DFT results

[r²SCAN+D3(BJ)] CH₃N₃O₂Se (space group P1̄, No. 2) (remark: doubtful): effective mass of electrons = 3.49 m₀
[LDA (VWN)] AuPd3 (space group Cmmm), at 1.5 GPa: calculated band gap E_g = 0.0 eV
[PBEsol] Ge₇S₂SeTe₄ (space group R3m, No. 160), +1.6% biaxial strain parallel to (0001), zero out-of-plane strain: calculated direct gap E_g,dir = 0.455 eV
[HSE06] Rb₂InBiI₆ (space group Fm3̄m, No. 225): calculated direct gap E_g,dir = 0.851 eV, median optical transition energy = 2.891 eV
[HSE06] La6AgAuO12 (space group C2/m), -4.5% biaxial strain in the (001) plane: maximum first-shell bond length around silver = 1.964 angstrom, (001) out-of-plane strain = 5.876 %
[r²SCAN+D3(BJ)] C5H4N2Se2 (space group P21/m), +1% biaxial strain in the (010) plane: ΔE vs. the undeformed cell = 0.459 meV/atom, average in-plane normal stress (+ tensile, − compressive) = 0.583 GPa
[vdW-DF-C09] Ta₂Mn₃Al (space group P4/mmm, No. 123): calculated band gap E_g = 0.0 eV
[r²SCAN+D3(BJ)] 1T-NbS2 (space group P-3m1), at 2 GPa: lattice parameter a = 3.345 angstrom, cell parameter along the c axis = 5.725 angstrom, mass per unit volume = 4.701 g cm⁻³, mean nearest-neighbor separation = 2.464 angstrom, smallest first-neighbour distance of sulfur = 2.464 angstrom, maximum first-shell bond length around sulfur = 2.464 angstrom; vs measured: NbS2 (P-3m1): a = 3.42, c = 5.938 Å (film, 293 K, synchrotron powder XRD); NbS2 (phase not stated) at ambient pressure: density 4.4 g/cm³
[r²SCAN+D3(BJ)] Hf₃TiS₅Se₃ (space group P3m1, No. 156): E_f = -1.7 eV/atom
[OFR2] Sb₂STe₂ (space group Imm2, No. 44), in the Ga₂STe₂ lattice: density of states N(E) averaged over approximately E_F ± 0.2 eV = 0.449 states/eV per atom
[optB88-vdW] Ba₂GaO₃Br (space group P4/nmm, No. 129), in the Ba₂InO₃Br lattice: m_h* (harmonic average over directions) = 2.232 m₀
[PBEsol] Ce₂Ir₃PdSi₄ (space group P4̄m2, No. 115), under 10 GPa pressure (remark: doubtful): largest local spin magnetic moment μ_spin = 0.000 μB